DFT results

We ran r2SCAN on Zn3Hg2S2Te3 (R3m, no. 160) and found that its volume is 27 Å³/atom.

We ran MS-PBEl on Sc3Y5O4 (C2, no. 5) and found that its volume is 19 Å³/atom.

When GaSc2N3 (Immm, no. 71) (-1.2% biaxial strain in the (001) plane) is calculated with SG4, the volume is 10 Å³/atom.

We ran optB86b-vdW on InGeSbSe4 (R3m) and found that its volume is 25 Å³/atom.

When MgCu2SiSe4 (Pmn21) is calculated with MACE-MPA-0 (machine-learned potential), the volume is 23 Å³/atom. As measured, it has a volume of 21.98 Å³/atom (293 K, diffraction).

When Al5C3N (P63mc, no. 186) (-3% biaxial strain in the (10-10) plane) is calculated with r2SCAN, the volume is 11 Å³/atom. As measured, unstrained Al5C3N (P63mc) has a volume of 11.22 Å³/atom (diffraction).

We ran r2SCAN on Zn2InAl3O8 (R-3m) and found that its volume is 10 Å³/atom.

When 2H-TaS2 (P63/mmc) (+1.5% biaxial strain in the (0001) plane) is calculated with rVV10, the volume is 20 Å³/atom. As measured, unstrained TaS2 (P63/mmc) has a volume of 19.18 Å³/atom (diffraction).

When CoO (Cmc21, no. 36) is calculated with HSE06 (remark: doubtful: it relaxed to a cell whose proportions differ from the given one's by over 8%), the volume is 12 Å³/atom. Experimentally, CoO (Fm-3m) has a volume of 9.68 Å³/atom (diffraction).

When InAl3GaBAs6 (Cm, no. 8) is calculated with r2SCAN+D3(BJ), the volume is 22 Å³/atom.

We ran MACE-MPA-0+D3(BJ) (machine-learned potential) on AgAcOSe (P4/nmm, no. 129) (+1% biaxial strain in the (110) plane) and found that its volume is 20 Å³/atom.

We ran PBEsol on ZnCdMg2O4 (Cm, no. 8) (+0.5% biaxial strain in the (001) plane) and found that its volume is 13 Å³/atom.

When Al2ZnSiN4 (Pm, no. 6) is calculated with r2SCANh, the volume is 10 Å³/atom.

When CdSn4Se5 (I4/m) is calculated with PET-MAD-S 1.6 (machine-learned potential), the volume is 27 Å³/atom.

When Cu3Co (Pm-3m) is calculated with r2SCAN, the volume is 12 Å³/atom.

When HgMg6S6Se (R3m, no. 160) is calculated with r2SCAN+rVV10, the volume is 23 Å³/atom.

We ran PET-MAD-S 1.6 (machine-learned potential) on Li5NaH4At2 (C222, no. 21) and found that its volume is 16 Å³/atom.

When ZrTa2CN2 (I4mm) is calculated with r2SCAN, the volume is 11 Å³/atom.

We ran r2SCAN+D3(BJ)-ATM on Li2NaS9 (Imm2, no. 44) and found that its volume is 20 Å³/atom.

We ran r2SCAN+SOC on Hf2Ta3N4 (P-3m1) and found that its volume is 12 Å³/atom.

We ran rVV10 on Sn2TiS4Se2 (P-3m1, no. 164) and found that its volume is 24 Å³/atom.

When Nb3MoW (Cmcm) is calculated with HSEsol, the volume is 16 Å³/atom.

When Sn2Cr (I4/mmm, no. 139) is calculated with r2SCAN, the volume is 19 Å³/atom. Experiment gives Sn2Cr (Fddd) a volume of 19.68 Å³/atom (diffraction).

When Ag2LiSbS4 (I-4, no. 82) (+0.5% uniaxial strain along [110]) is calculated with r2SCAN, the volume is 23 Å³/atom.

We ran PET-OMat-S (machine-learned potential) on GeSi2 (I41/amd, no. 141) and found that its volume is 21 Å³/atom.

When Ti2Ta2GeSi (P4mm, no. 99) is calculated with SevenNet-0 (machine-learned potential), the volume is 16 Å³/atom.

When SnCdAu2S3Se (Cm, no. 8) is calculated with HISS, the volume is 25 Å³/atom.

When LaHCl2 (R3m, no. 160) is calculated with vdW-DF2, the volume is 24 Å³/atom.

We ran PET-OMAD-S+D3(BJ) (machine-learned potential) on Ca4Si2Se7S (Pm, no. 6) (-0.8% biaxial strain in the (100) plane) and found that its volume is 23 Å³/atom.

When hexagonal InN is calculated with GFN1-xTB (tight binding), the volume is 17 Å³/atom. Experiment gives it a volume of 15.39 Å³/atom (diffraction).

We ran HSE06 on VGaF6 (R-3) (+2.25% biaxial strain in the (0001) plane) and found that its volume is 13 Å³/atom.

We ran PET-OMat-S (machine-learned potential) on Sn3PbSeS3 (Amm2, no. 38) and found that its volume is 27 Å³/atom.